Computed values

[RPBE] Ba2AlNbO6 (Fm-3m, #225): frequency of the lowest Γ-point optical mode (negative values denote imaginary frequencies) = 132.8 cm⁻¹
[PBE] cubic BaF2 (Fm-3m) (remark: without LO-TO splitting): highest optical phonon frequency at Γ = 231 cm⁻¹ [measured: highest zone-centre phonon = 240.9 cm⁻¹ (fluorite, single crystal, 300 K, Raman spectroscopy)]
[TPSS] Au (Im-3m): calculated band-gap energy = 0.00 eV [measured: Au (Fm-3m): band gap = 0 eV (a metal, no gap)]
[PBE] ordered SrHf0.5Ti0.5O3 (I4/m, #87): volume per atom = 13.1 Å³/atom
[PBE] TaVO5 (P2/m, #10), on the lattice of TaNbO5: mean distance to the closest neighbouring atom = 1.873 Å, mean bond length between the V site and its 6 nearest neighbours = 2.019 Å
[PET-MAD-S 1.6 (machine-learned potential)] TaNbAl4 (P2) (remark: without LO-TO splitting): highest optical phonon frequency at Γ = 354 cm⁻¹
[LDA] ordered CdTe0.75Se0.25 (P-43m, #215), +3% biaxial strain in the (111) plane, other dimensions held: frequency of the lowest Γ-point optical mode (negative values denote imaginary frequencies) = 41.95 cm⁻¹
[PBE] monoclinic CoAs2 (remark: doubtful: the gap is so narrow that the bands may be crossed or inverted): calculated minimum vertical band gap = 0.236 eV [measured: band gap = 0.35 eV (thermal gap, approximate)]
[r2SCAN] HfZr2N3 (C2/m, #12), C2/m order: density of electronic states g(E) within roughly 0.4 eV on either side of the Fermi level = 0.305 states/eV per atom
[GFN1-xTB (tight binding)] Mo3ReS5Se3 (Pm, #6) (remark: doubtful: it relaxed to a cell whose proportions differ from the given one's by over 8%; without LO-TO splitting): highest optical phonon frequency at Γ = 389 cm⁻¹
[PBE+D3(BJ)] WMoS2Se2 (P-6m2), +2.4% biaxial strain in the (0001) plane (remark: without LO-TO splitting): highest optical phonon frequency at Γ = 442 cm⁻¹
[r²SCAN+D4] Na3SI (Pm-3m): calculated minimum vertical band gap = 3.167 eV
[PBE] Ru4Pt (I4/mmm, #139): bulk resistivity × MFP, c direction = 11.60 10⁻¹⁶ Ω m²
[optB86b-vdW] LiCu4PAs2 (P4/mmm, #123), at 16 GPa: density of electronic states g(E) within roughly 0.2 eV on either side of the Fermi level = 0.285 states/eV per atom
[SevenNet-l3i5 (machine-learned potential)] Nb2O5 (Pmmn, #59), +2.4% biaxial strain in the (001) plane: volume per atom = 15.2 Å³/atom [measured: unstrained Nb2O5 (C2/c): volume = 11.91 Å³/atom (diffraction)]
[GW (G₀W₀@PBE)] wurtzite GaN (P63mc), +2% biaxial strain in the (0001) plane: calculated band-gap energy = 2.48 eV [measured: unstrained GaN (P63mc): band gap = 3.45 eV (298 K, direct)]
[LDA] Ge3Si7 (Cm), +4.5% shear strain between [001] and [010]: mean distance to the closest neighbouring atom = 2.344 Å, shortest Si–neighbor distance in the first coordination shell = 2.335 Å, distance from Si to its farthest first-shell neighbor = 2.388 Å
[WC] Hf2ZrCAs (R3m) (remark: doubtful: it includes the strain energy of another functional's geometry): enthalpy of formation = -0.68 eV atom⁻¹
[PBEsol] AgCu2Al (P-6m2) (remark: doubtful): density of electronic states g(E) within roughly 0.2 eV on either side of the Fermi level = 0.209 states/eV per atom
[PBE] Ru7Ni3 (Amm2, #38), -0.8% biaxial strain in the (100) plane: density of electronic states g(E) within roughly 0.2 eV on either side of the Fermi level = 1.144 states/eV per atom, elastic strain energy = 3.137 meV/atom, average in-plane stress (tensile positive) = -4.695 GPa
[PBEsol] HfSiN2O (Cc): mean bond length between the Hf site and its 4 nearest neighbours = 2.052 Å
[PBEsol] La2Co3 (Cmce, #64): net spin moment = 0.34 μB/atom
[revPBE] BePdF6 (R-3, #148), -3.6% biaxial strain in the (0001) plane, other dimensions held: direction-averaged hole mass m_h (harmonic mean) = 3.425 m_e
[PBEsol] SrCu4As2 (R-3m, #166): volume per atom = 16.5 Å³/atom [measured: volume = 17.08 Å³/atom (diffraction)]
[LDA (VWN)] LaYP2 (P4/mmm, #123): density of electronic states g(E) within roughly 0.2 eV on either side of the Fermi level = 0.099 states/eV per atom
[HSE06@PBE] ordered ZnSn0.5Ge0.5O3 (R3, #146), -1% biaxial strain in the (0001) plane: calculated band-gap energy = 3.51 eV
[PET-MAD-S 1.6 (machine-learned potential)] petříčekite (CuSe2), -0.8% biaxial strain in the (001) plane: elastic strain energy = 0.948 meV/atom, average in-plane stress (tensile positive) = -0.983 GPa
[r2SCAN] Ba3TaRu2O9 (P4/mmm) (remark: not the ground state): net spin moment = 0.21 μB/atom
[r2SCAN] calcite-type GaBO3 (R-3c, #167) (remark: without LO-TO splitting): highest optical phonon frequency at Γ = 1251 cm⁻¹
[PET-MAD-S 1.6 (machine-learned potential)] ordered ZnGe0.5Si0.5N2 (Pc, #7), +2.4% uniaxial strain along [001]: volume per atom = 10.9 Å³/atom
[GFN1-xTB (tight binding)] ordered Ga0.75Al0.25N (Pm, #6): volume per atom = 12.8 Å³/atom
[GFN1-xTB (tight binding)] ZrTi5N6 (C2/m, #12), -2% biaxial strain in the (001) plane: volume per atom = 9.0 Å³/atom